* CdTeSe2 (C2/m, no. 12): r2SCAN+D3(BJ) V/N 26.0 Å3/atom
* P2O2Se (I4/mmm, no. 139): DFT (r2SCAN) V/N 12.6 Å3/atom
* HgAsSb (P3m1, no. 156): AM05 V/N 25.1 Å3/atom
* Sr2HfSnO6 (P4/mmm, no. 123): DFT (r2SCAN) V/N 13.6 Å3/atom
* MnFe3Co3 (Fmm2, no. 42), +1.2% uniaxial strain along [010]: MEAM (force field) V/N 11.5 Å3/atom
* ZnSe (P6_3/mmc, no. 194): OFR2 V/N 18.6 Å3/atom [expt.: ZnSe (F-43m): volume 22.76 Å³/atom (diffraction)]
* InBi (P4/nmm, no. 129), +1.6% biaxial strain in the (110) plane: DFT (LDA) V/N 29.7 Å3/atom [expt.: unstrained InBi (P4/nmm): volume 29.88 Å³/atom (diffraction)]
* stannite Cu2CdSnSe4 (I-42m), -2% uniaxial strain along [100]: SevenNet-l3i5 (machine-learned potential) V/N 25.3 Å3/atom [expt.: unstrained Cu2CdSnSe4 (I-42m): volume 24.26 Å³/atom (diffraction)]
* D022 NbPd3 (I4/mmm), +2.4% biaxial strain in the (001) plane: PET-MAD-S 1.6 (machine-learned potential) V/N 15.7 Å3/atom [expt.: unstrained NbPd3 (I4/mmm): volume 14.90 Å³/atom (diffraction)]
* Hg2Be4S3Se3 (P3m1): hybrid DFT (HSE06) V/N 19.2 Å3/atom
* GeSiC3 (Imm2, no. 44), at 5 GPa: DFT (PBEsol) V/N 9.7 Å3/atom
* AsTe (Fm-3m, no. 225): DFT (LDA) V/N 24.7 Å3/atom